Computed values

| Crystal | Space group | System | Method | Volume [Å³/atom] | expt. |
|---|---|---|---|---|---|
| LiMgN | P42/mmc | - | GGA-PBEsol | 10.3 | - |
| AlO8Sc3Zn2 | R-3m | under biaxial strain of -1% in the (0001) plane | rigid-ion Morse (force field) | 11.1 | - |
| Br3InNi | Pnma | - | PET-OMat-S (machine-learned potential) | 27.5 | - |
| GeHfO7Sc2 | Cm | - | r²SCAN | 13.5 | - |
| Ir8Nb3Ti | P-4m2 | - | GGA-PBE | 16.2 | - |
| CCrNTi | Cm | - | MACE-MPA-0 (machine-learned potential) | 8.8 | - |
| Lu2TaNbO8 | Immm | +2.4% uniaxial strain along [001] | PET-OMAD-S (machine-learned potential) | 13.2 | - |
| anti-CdI2-type Ti2O | P-3m1 | +1% biaxial strain in the (0001) plane | DFT-LDA | 11.7 | - |
| F7HfNiTl | Cmcm | - | PBE+U | 14.9 | - |
| Cl2Cs4FH | Cmmm | - | WC | 30.7 | - |
| bixbyite In2O3 | Ia-3 | - | SevenNet-0 (machine-learned potential) | 13.7 | volume 12.94 Å³/atom (diffraction) |
| Mo2O11Ta2 | R-3m | - | MACE-MPA-0+D3(BJ) (machine-learned potential) | 16.8 | - |